Measurements on CeSi (Pnma) find a saturation moment per atom of 0.875 μB (orthorhombic FeB-type, single crystal). Within vdW-DF2, orthorhombic cerium monosilicide (space group Pnma) is found to have a net magnetic moment μ of 0.64 μB per atom.
L10 platinum manganese was studied in HSE06 (remark: in its own antiferromagnetic order), where its net magnetic moment μ equals 0.00 μB per atom.